Simulation summary

TiZr3O [Pm-3m, #221] was studied in BLYP, where its density of states N(E) averaged over approximately EF ± 0.2 eV equals 0.853 states/eV per atom. Within DFT-LDA, RhW3 [Pm-3m, #221] (on the lattice of W3Ag) is found to have a density of states N(E) averaged over approximately EF ± 0.2 eV of 1.037 states/eV per atom and an average band velocity magnitude at EF of 5.604 10⁵ m/s. IrTiSc [P-62m, #189] was studied in DFT-LDA, where its density of states N(E) averaged over approximately EF ± 0.2 eV equals 1.183 states/eV per atom. Within OFR2, ordered Hf0.5Zr0.5Mo [P4/mmm, #123] is found to have a density of states N(E) averaged over approximately EF ± 0.2 eV of 1.655 states/eV per atom and an average band velocity magnitude at EF of 4.012 10⁵ m/s. PtW [P4/nmm, #129] was studied in rSCAN, where its density of states N(E) averaged over approximately EF ± 0.2 eV equals 0.551 states/eV per atom and its average band velocity magnitude at EF equals 5.356 10⁵ m/s. CaMn2Sb2 [P21/m] was studied in MS0, where its density of states N(E) averaged over approximately EF ± 0.2 eV equals 0.470 states/eV per atom, its degree of spin polarisation around EF equals -1.52 % and its highest spin moment of any atom equals 3.280 μB. In experiments on CaMn2Sb2 (P-3m1), the ordered moment is 3.4 μB (for Mn, neutron diffraction). Hf2ZrCu [P4/mmm] was studied in DFT (PBEsol), where its density of states N(E) averaged over approximately EF ± 0.2 eV equals 0.814 states/eV per atom, its average band velocity magnitude at EF equals 2.750 10⁵ m/s, its Voigt–Reuss–Hill shear modulus equals 51.36 GPa, its E_VRH equals 134.8 GPa, its elastic stiffness coefficient c11 equals 196.4 GPa and its elastic stiffness coefficient c12 equals 63.42 GPa. InV3 [Pm-3n, #223] (on the lattice of Ta3In) was studied in MS-PBEl, where its density of states N(E) averaged over approximately EF ± 0.2 eV equals 1.220 states/eV per atom, its degree of spin polarisation around EF equals -36.23 % and its highest spin moment of any atom equals 0.618 μB.